{"formula": "SrZrPt2", "sg": "P4/mmm", "xc": "r2SCAN+SOC", "cell volume per atom [Å3/atom]": 21.7}
{"formula": "Mg₂Cd₄S₃Se₃", "sg": "P3m1, trigonal", "xc": "r2SCAN+D3(BJ)", "orientationally averaged electronic relative permittivity εr,∞": 5.173, "polarization-averaged long-wavelength refractive index": 2.275}
{"formula": "hafnium disilicide", "sg": "P6₂22, hexagonal", "xc": "HISS", "cell volume per atom [Å3/atom]": 15.9, "observed": "HfSi2 (Cmcm): volume = 16.23 Å³/atom (diffraction)"}
{"formula": "Sr₂AuAs", "sg": "R3m, rhombohedral", "xc": "MACE-MPA-0 (machine-learned potential)", "θD from elastic constants [K]": 155.6}
{"formula": "Fe5Al4Si", "sg": "P4/mmm", "xc": "HSE06", "remark": "doubtful: the cell isn't fully relaxed", "cell volume per atom [Å3/atom]": 12.6}
{"formula": "gallium nitride", "sg": "R3m, rhombohedral", "case": "at 7.5 GPa", "xc": "GFN1-xTB (tight binding)", "cell volume per atom [Å3/atom]": 12.1, "observed": "GaN (P63mc) at ambient pressure: volume = 11.52 Å³/atom (diffraction)"}
{"formula": "HfZrTi2P2", "sg": "I4mm", "xc": "PET-OMat-S (machine-learned potential)", "remark": "without LO-TO splitting", "top zone-centre optical mode [1/cm]": 373}
{"formula": "YRhCuZn", "sg": "F4̄3m, cubic", "case": "using the YRhPdZn cell parameters", "xc": "r2SCAN+D3(BJ)", "electronic DOS in a window of about ±0.2 eV centered on the Fermi energy [states/eV per atom]": 0.552, "avg. Fermi velocity vF [10⁵ m/s]": 5.801}
{"formula": "MgYAu2Cd2", "sg": "P-3m1", "case": "+0.5% biaxial strain in the (0001) plane", "xc": "PET-MAD-S 1.6 (machine-learned potential)", "energy relative to the unstrained structure [meV per atom]": 0.619, "mean in-plane stress σ∥ (positive = tensile) [GPa]": 0.918}
{"formula": "CaMgAsI", "sg": "R3̄m, rhombohedral", "xc": "r2SCAN+D3(BJ)", "harmonic average of the effective mass of holes over crystal directions [m₀]": 0.576}
{"formula": "SrLa₂O₄", "sg": "C2/m, monoclinic", "xc": "r2SCAN+D3(BJ)", "remark": "without LO-TO splitting", "top zone-centre optical mode [1/cm]": 580}
{"formula": "InGa₅NPBi₄", "sg": "Pmm2, orthorhombic", "xc": "HSE06", "cell volume per atom [Å3/atom]": 26.3}
{"formula": "1T-tantalum disulfide", "xc": "rVV10", "minimum optical phonon frequency ω_min at the Γ point (imaginary modes negative) [1/cm]": 204.9}
{"formula": "ScAg₃As₂O₈", "sg": "C2/m, monoclinic", "case": "+2% uniaxial strain parallel to [010]", "xc": "r2SCAN+D3(BJ)-ATM+SOC", "energy relative to the unstrained structure [meV per atom]": 2.019, "longitudinal stress in uniaxial tension (+) or compression (−) [GPa]": 2.444}
{"formula": "WRuCoNi", "sg": "Pmmm, orthorhombic", "case": "+2% equibiaxial strain in (001)", "xc": "r2SCAN", "cell volume per atom [Å3/atom]": 12.7}
{"formula": "In₂Te", "sg": "P3̄m1, trigonal", "xc": "LDA", "cell volume per atom [Å3/atom]": 28.0}
{"formula": "ordered Hf₂.₅Ti₀.₅Sn", "sg": "I4/mmm, tetragonal", "xc": "HSE06", "electronic DOS in a window of about ±0.4 eV centered on the Fermi energy [states/eV per atom]": 0.741, "highest zone-center phonon frequency of the computed cell [1/cm]": 178.1}
{"formula": "AlSCl", "sg": "P3m1, trigonal", "xc": "PET-OMAD-S+D3(BJ) (machine-learned potential)", "remark": "without LO-TO splitting", "top zone-centre optical mode [1/cm]": 572}
{"formula": "CsTl₂NbSe₄", "sg": "I4̄2m, tetragonal", "xc": "r2SCAN", "calculated band gap [eV]": 2.41}
{"formula": "Ti₄CuHg₃", "sg": "I4/mmm, tetragonal", "xc": "r2SCAN", "calculated density [g/cm3]": 10.14, "mean nearest-neighbour distance [Å]": 2.903, "unit-cell edge length a [Å]": 5.889, "lattice parameter c [Å]": 8.091, "mean Hg–neighbor distance (12 nearest neighbors) [Å]": 2.917, "mean Cu–neighbor distance (12 nearest neighbors) [Å]": 2.917}
{"formula": "Mg4SnZnO6", "sg": "P-3m1", "xc": "r2SCAN", "cell volume per atom [Å3/atom]": 10.3}
{"formula": "Mg₃Sn₃Zn₂O₈", "sg": "P4mm, tetragonal", "xc": "PBEsol", "formation enthalpy [eV/atom]": -1.69}
{"formula": "Zr3Ru2NbN6", "sg": "P3m1", "xc": "MACE-MPA-0 (machine-learned potential)", "remark": "without LO-TO splitting", "top zone-centre optical mode [1/cm]": 432}
{"formula": "Li₂CaI₄", "sg": "C2/m, monoclinic", "xc": "HSE06", "calculated band gap [eV]": 5.22}